formula  symmetry  system  theory  remark  result  lab value
LiAlSiGeO6  No. 3  (010) in-plane biaxial strain of +1%, no out-of-plane cell relaxation  TASK  -  mean electron mass 0.61 m_e  -
Ba2ScSnO6  No. 225  -  DFT (r2SCAN)  -  lattice constant a 8.317 Å; density 6.170 g/cm³; mean distance to the nearest neighbour 2.241 Å  -
RuGaF6  R-3  -  hybrid DFT (HSE06)  -  elastic constant C44 62.17 GPa; largest spin moment on one atom 0.745 μB; Poisson's ratio (Hill average) 0.132; longitudinal speed of sound in a polycrystal 4.348 km/s; transverse speed of sound in a polycrystal 2.832 km/s; elastic Debye temperature 398.5 K  -
Sr2AuP  No. 160  cell parameters taken from Ba2AuP  DFT (r2SCAN)  -  shear modulus (Hill average) 8.16 GPa; Young's modulus (Hill average) 20.82 GPa; elastic constant C11 41.30 GPa; elastic constant C12 10.94 GPa; elastic constant C13 2.68 GPa  -
LiCu2F4  Fd-3m  -  SevenNet-l3i5 (machine-learned potential)  -  volume 12 Å³/atom  -
Ta2Zn  No. 69  under uniaxial strain of +2% in the [010] direction  DFT (PBEsol)  -  volume 17 Å³/atom  -
In5N2As2Sb  No. 160  -  DFT (PBEsol)  -  volume 24 Å³/atom  -
PbSn2Be2Te5  I4mm  -  hybrid DFT (HSE06)  -  computed band gap 0.3 eV  -
Cd2HgZnS4  Pm  +1.5% biaxial strain in the (001) plane  DFT (r2SCAN)  -  volume 24 Å³/atom  -
CaAg2GeS4  No. 121  under uniaxial strain of -1% in the [001] direction  DFT (r2SCAN)  -  energy relative to the unstrained cell 0.431 meV/atom; uniaxial stress, positive in tension -0.555 GPa  -
HfSnPtS6  P3m1  -  DFT (LDA)  doubtful: it includes the strain energy of another functional's geometry  energy of formation -0.9 eV/atom  -
Rh4Sb4SeS3  R3  +3% biaxial strain in the (0001) plane  hybrid DFT (HSE06)  -  lattice constant a 8.853 Å; lattice constant c 10.21 Å; density 7.721 g/cm³; mean distance to the nearest neighbour 2.498 Å; shortest distance from Sb to its first shell of neighbours 2.523 Å; longest distance from Sb to its first shell of neighbours 2.616 Å  -
PtNi7  No. 187  -  MACE-MPA-0 (machine-learned potential)  -  lowest optical phonon at the zone centre (negative if imaginary) 101.4 cm⁻¹  -
Ag5Si  No. 38  under uniaxial strain of +1% in the [100] direction  DFT (r2SCAN)  -  lattice constant a 4.731 Å; lattice constant b 2.856 Å; lattice constant c 15.07 Å; density 9.256 g/cm³; mean distance to the nearest neighbour 2.850 Å; shortest distance from Si to its first shell of neighbours 2.848 Å  -
Co3CuAl3  No. 160  -  EAM (force field)  doubtful: it relaxed to a cell whose proportions differ from the given one's by over 8%; without LO-TO splitting  top optical phonon 304 cm-1  -
Pd12AuGe3  P4/mmm  -  DFT (r2SCAN)  -  density 11.67 g/cm³; mean distance to the nearest neighbour 2.706 Å; lattice constant a 3.922 Å; lattice constant c 15.66 Å; mean distance from the Ge site to its 12 nearest neighbours 2.757 Å  -
Ba2Au2Zn  C2/m  -1.6% biaxial strain in the (001) plane  HSE03  -  density of states within about 0.2 eV of the Fermi level 0.610 states/eV per atom  -
FePbGe  Ima2  on the lattice of FeSnPb  DFT (r2SCAN)  -  density of states within about 0.2 eV of the Fermi level 0.687 states/eV per atom; spin polarisation near the Fermi level -40.42 %; largest spin moment on one atom 2.851 μB  -
Ta7Cu6  No. 166  +1.5% isotropic strain within the (0001) plane  optB88-vdW  -  computed band gap 0.0 eV  -
alpha-Zn3P2  P42/nmc  +2.4% uniaxial strain along [001]  DFT (PBEsol)  doubtful: the gap is so narrow that the bands may be inverted  hole mass (harmonic mean over directions) 0.194 m_e  -
ZnTl3AsSe4  No. 1  -0.5% isotropic strain within the (001) plane  DFT (r2SCAN)  -  energy relative to the unstrained cell 0.291 meV/atom; mean in-plane stress, positive in tension -0.275 GPa  -
AgCuBi  No. 139  under uniaxial strain of +1.2% in the [100] direction  SCAN+rVV10  -  volume 20 Å³/atom  -
ordered Hf0.5Zr0.5Co2  No. 164  -  hybrid DFT (HSE06)  doubtful: the cell isn't fully relaxed  computed band gap 0.0 eV  -
Ge6SnSe8  No. 148  [1-100], [0001] shear strain component = +2.4%  rev-vdW-DF2  doubtful: the gap is so narrow that the bands may be inverted  mean electron mass 0.79 m_e  -
C7H8S  No. 4  +1.2% isotropic strain within the (010) plane  M08-HX  -  computed smallest direct gap 6.726 eV  -
ordered CdS0.25Se0.25Te0.5  No. 38  -  DFT (PBEsol)  -  energy relative to the Pmm2 order 1.661 meV/atom  -
Hf2Co6B  No. 225  -  DFT (PBEsol)  -  density of states within about 0.2 eV of the Fermi level 0.810 states/eV per atom; spin polarisation near the Fermi level 3.02 %; shear modulus (Hill average) 103.2 GPa; Young's modulus (Hill average) 267.6 GPa; elastic constant C11 337.3 GPa; elastic constant C12 160.2 GPa  -
MnCu2Sn  No. 139  -  DFT (LDA)  not the ground state  density of states within about 0.4 eV of the Fermi level 0.484 states/eV per atom; largest spin moment on one atom 3.410 μB  MnCu2Sn (Heusler, Fm-3m): ordered moment = 4.1 μB (for Mn)
PbSe  No. 186  -  DFT (LDA)  -  volume 29 Å³/atom  PbSe (Fm-3m): volume = 28.45 Å³/atom (120 K, diffraction)
MnFe8Ni3  No. 47  -  SevenNet-0 (machine-learned potential)  without LO-TO splitting  top optical phonon 303 cm-1  -
Ca4HgPb2  No. 166  -  SevenNet-l3i5 (machine-learned potential)  -  elastic constant C44 10.82 GPa; Poisson's ratio (Hill average) 0.328; longitudinal speed of sound in a polycrystal 2.869 km/s; transverse speed of sound in a polycrystal 1.452 km/s; elastic Debye temperature 151.3 K  -
VNiSi  No. 62  under uniaxial strain of -2.4% in the [001] direction  DFT (r2SCAN)  -  longest distance from Si to its first shell of neighbours 2.552 Å; mean transverse strain 0.786 %  -